Calculated properties

monoclinic RhPt5 (C2/m); BEEF-vdW; ΔEf 0.00 eV per atom
W2SnS3Se3 (Cm), -0.8% biaxial strain in the (001) plane; r2SCAN50; calculated band gap 2.69 eV
tetragonal Pb2CaSbBr2Cl (P4/mmm); HSE06; cell volume per atom 34.4 Å³ per atom
cubic ScNbCo4 (F-43m), -1% biaxial strain parallel to (110); PBEsol; density of states within about 0.2 eV of the Fermi energy 1.260 states/eV per atom; total energy per atom referenced to zero strain 3.175 meV atom⁻¹; mean biaxial stress (tension positive) -4.236 GPa
monoclinic BaHfSiO5 (C2/c); OFR2; ΔEf -3.25 eV per atom
monoclinic In3AlNAs3 (Cm); optB88-vdW; density of states within about 0.2 eV of the Fermi energy 0.111 states/eV per atom
orthorhombic ordered Ba1.5Ca0.5BeN2 (Amm2); PBEsol (remark: doubtful: the cell and its end members may not have kept one structure); ΔE_mix vs. I4/mmm Ba2BeN2 and I4/mmm Ca2BeN2 61.91 meV atom⁻¹
orthorhombic ordered Ga0.75Al0.25P0.25As0.75 (Pmm2), -1.5% biaxial strain parallel to (001); HSE06; calculated smallest valence-to-conduction band gap at the same k-point 1.974 eV
cubic SrPbFeTaO6 (F-43m); PBEsol+DMFT (remark: not the ground state); max. long-lived d moment (PM state) 4.685 μ_B; largest instantaneous d-shell magnetic moment 4.714 μ_B
tetragonal ordered CdS0.2Te0.8 (I-4), +1.12% [001]/[110] shear strain; r2SCAN; total energy per atom referenced to zero strain 0.269 meV atom⁻¹; shear stress component 0.233 GPa
monoclinic TlTeO3F (P2_1/m); HSE06; calculated band gap 2.58 eV
tetragonal InTiAl2Sb4 (I-4); vdW-DF2; ΔEf -0.17 eV per atom
monoclinic MgBeCd4Se2Te4 (C2), uniaxial strain ε = +2% along [010]; PBE0; calculated band gap 2.32 eV
tetragonal BaMn2Sb2O (P4/mmm); HSE06; calculated band gap 0.00 eV
CaGeO3 perovskite (Pnma), -1.5% biaxial strain parallel to (100); PBEsol; cell volume per atom 10.2 Å³ per atom [experiment: unstrained CaGeO3 (Pnma): volume = 10.32 Å³/atom (diffraction)]
hexagonal W (P6/mmm); MACE-MPA-0 (machine-learned potential); cell volume per atom 16.7 Å³ per atom [experiment: W (Im-3m): volume = 15.85 Å³/atom (diffraction)]
orthorhombic ordered Zr0.5Ti1.5N2O (Amm2); r2SCAN (remark: doubtful); reciprocal of the direction-averaged inverse hole effective mass 0.529 mₑ
monoclinic ordered Cs0.5Rb0.5KAuSb (Pm), -1.5% equibiaxial strain in (001), other strain components zero; PBEsol; lowest zone-centre optic mode frequency (negative when imaginary) 28.98 1/cm
AgYScAl (F-43m); PBEsol; lowest zone-centre optic mode frequency (negative when imaginary) 80.61 1/cm
BaPtAuIn (R3m); AM05; calculated band gap 0.00 eV
cubic ZrIrP (F-43m); r2SCAN; lowest zone-centre optic mode frequency (negative when imaginary) 197.0 1/cm; average lattice thermal conductivity at 300 K 8.762 W/(m K); isotopically pure lattice thermal conductivity κ_pure at 300 K, averaged over x, y and z 8.866 W/(m K)
BaVN2 (P4/nmm); HISS; cell volume per atom 15.0 Å³ per atom
tetragonal Au2InO4 (I4_1/a), cell parameters taken from Cu2InO4; r2SCAN; lowest zone-centre optic mode frequency (negative when imaginary) 105.0 1/cm
triclinic ScZn2SbS3O3 (P1); LDA; electron band mass 1.25 mₑ
tetragonal AlB3N4 (P-4m2); DD-RSH-CAM; calculated smallest valence-to-conduction band gap at the same k-point 5.705 eV
tetragonal Mg2PbSiSb4 (I-4), +0.8% biaxial strain parallel to (001); r2SCAN; out-of-plane strain normal to (001) -0.991 %
Ge5S2Se3 (I4/mmm); vdW-DF2 (remark: without LO-TO splitting); highest Γ-point phonon frequency 224 1/cm
orthorhombic ordered FrCs0.5Rb0.5PtH2 (Amm2); HISS; polycrystalline shear wave velocity 0.903 km/s; Debye temperature from elastic wave velocities 101.0 K
orthorhombic Ta3Nb2W (Cmmm); PBEsol; density of states within about 0.4 eV of the Fermi energy 1.165 states/eV per atom; Hill shear modulus 60.36 GPa; VRH-averaged elastic modulus E 165.5 GPa; largest normal-mode wavenumber at the simulation cell's Brillouin-zone center 210.5 1/cm; ΔE_mix vs. Cmmm Nb5W and Cmmm Ta5W -6.638 meV atom⁻¹; νH 0.371
cubic Hf2AgGa (Fm-3m); AM05; cell volume per atom 18.3 Å³ per atom
Sn3Ge3Si2 (R3m); SOGGA11; ΔEf 0.13 eV per atom
Sr4SeTe3 (Cmmm); WC (remark: without LO-TO splitting); highest Γ-point phonon frequency 159 1/cm